- ScMo2Cr [P2/m], +2% biaxial strain in the (100) plane: GGA-PBEsol cell length a 2.693 Å, unit-cell edge length b 4.394 Å, unit-cell parameter c 5.319 Å, calculated density 7.747 g cm⁻³, mean nearest-neighbor separation 2.672 Å, shortest bond length from Cr to its first coordination sphere 2.664 Å
- WMoS2Se2 [P3m1], -4.5% biaxial strain in the (0001) plane, other dimensions held: PET-MAD-S 1.6+D3(BJ) (machine-learned potential) strain energy 65.50 meV per atom, average of the two in-plane principal stresses (tension taken as positive) -13.06 GPa
- ZrSiGe2 [P-4m2]: revPBE mean atomic volume 26.0 Å3/atom
- Sn3CdS4 [C2/m]: rev-vdW-DF2 calculated density 5.175 g cm⁻³, mean nearest-neighbor separation 2.608 Å, cell length a 5.709 Å, unit-cell edge length b 5.653 Å, unit-cell parameter c 23.89 Å, conventional unit cell angle β 96.59 degrees
- Sr3ReH7 [P63/mmc], -3% uniaxial strain along [0001]: GGA-PBEsol average Poisson strain 0.866 %
- Co4Fe4CO [Pmmm]: GGA-PBEsol calculated density 7.894 g cm⁻³, mean nearest-neighbor separation 1.997 Å, cell length a 3.721 Å, unit-cell edge length b 3.725 Å, unit-cell parameter c 7.394 Å, ⟨dNN⟩ (Co site, 2-fold coordination) 1.855 Å
- Ge2Si [C2/m], -0.5% biaxial strain in the (010) plane: Tersoff (force field) strain energy 0.624 meV per atom, average of the two in-plane principal stresses (tension taken as positive) -0.939 GPa
- Ba3ZrSn2O9 [P-3m1]: SevenNet-l3i5 (machine-learned potential) (remark: without LO-TO splitting) highest-frequency Γ mode without LO–TO splitting 742 cm-1
- MgZn3O4 [I-42m], -3% biaxial strain in the (100) plane: PET-OMat-S+D3(BJ) (machine-learned potential) (remark: without LO-TO splitting) highest-frequency Γ mode without LO–TO splitting 556 cm-1
- SnReTe4 [P-6m2]: rev-vdW-DF2 mean atomic volume 28.4 Å3/atom
- BiSbS3, 2D sheet, +1.6% biaxial strain in its plane: GGA-PBE strain energy 3.929 meV per atom, average in-plane stress σ2D (+ tensile, − compressive) 1.444 N/m
- ordered Si0.5Ge0.5 [Pm], -2% uniaxial strain along [001]: MACE-MPA-0 (machine-learned potential) min. optical phonon freq. at Γ (imag. as negative) 78.20 cm-1
- NiCd3 [Pm-3m], on the lattice of PdCd3: GGA-PBEsol total magnetic moment per atom 0.00 Bohr magnetons per atom
- B2 LaAg: revPBE+D3(BJ) mean atomic volume 26.4 Å3/atom; vs measured: volume = 26.58 Å³/atom (diffraction)
- NiSc [Pm-3m], -3% biaxial strain in the (001) plane: MACE-MPA-0 (machine-learned potential) mean atomic volume 15.4 Å3/atom; vs measured: unstrained NiSc (Pm-3m): volume = 15.94 Å³/atom (diffraction)
- AlH2F [P4/mmm]: GGA-PBEsol min. optical phonon freq. at Γ (imag. as negative) 220.8 cm-1
- Mo2Rh3 [P-3m1], at 5 GPa: GGA-PBEsol DOS within ~0.2 eV of EF 1.285 states/eV per atom
- ordered Hg0.5Zn0.5Cl2, 2D sheet, on the lattice of HgZnBr4: HSE06@PBE theoretical Eg 3.88 eV
- ordered Ge0.5Si2.5N4 [R-3m], +0.75% biaxial strain in the (0001) plane: GGA-PBEsol strain energy 2.158 meV per atom, average of the two in-plane principal stresses (tension taken as positive) 5.568 GPa
- CdSb2 [P21/m]: PET-MAD-S 1.6 (machine-learned potential) (remark: without LO-TO splitting) highest-frequency Γ mode without LO–TO splitting 149 cm-1
- La2Ni12P7 [P-3]: GGA-PBE total magnetic moment per atom 0.00 Bohr magnetons per atom
- AlN, -0.75% biaxial strain in the (0001) plane: GW (G0W0@PBE) theoretical direct band gap 5.669 eV; vs measured: unstrained AlN (wurtzite, P63mc): band gap = 6.02 eV (298 K)
- MoPtS4 [P-6m2]: LDA mean atomic volume 17.6 Å3/atom
- Ba2SbI [P4/mmm], +0.8% biaxial strain in the (001) plane: LDA+SOC DOS within ~0.2 eV of EF 0.179 states/eV per atom
- CsLiSnN2 [P-4m2], -0.5% biaxial strain in the (001) plane: GGA-PBEsol mean atomic volume 18.9 Å3/atom
- ZrTaF6 [I4/mmm]: BLYP theoretical Eg 0.00 eV
- InAlN2 [R-3m]: PET-OMat-S (machine-learned potential) elastic stiffness constant C44 104.5 GPa, Poisson's ratio (Hill) 0.241, polycrystalline longitudinal sound velocity 7.256 km/s, speed of sound (shear waves, polycrystal) 4.239 km/s, Debye temperature ΘD from the average sound velocity 635.2 K
- ordered BeTe0.5S0.5 [P-4m2]: GGA-PBE min. optical phonon freq. at Γ (imag. as negative) 158.5 cm-1, mean clamped-ion dielectric constant 6.521
- TaN [P-6m2], on the lattice of WN: PET-MAD-S 1.6 (machine-learned potential) elastic stiffness constant C44 251.9 GPa
- MoReS4 [Pm], +1% uniaxial strain along [100]: LDA DOS within ~0.2 eV of EF 0.432 states/eV per atom, strain energy 0.657 meV per atom, tension-positive uniaxial stress 1.471 GPa
- Hf3Mo3C2N4 [P3m1], -0.75% biaxial strain in the (11-20) plane: LDA strain along the (11-20) plane normal 0.589 %
- MoS2, 2D sheet: GGA-PBEsol average in-plane Young's modulus of the sheet 135.0 N/m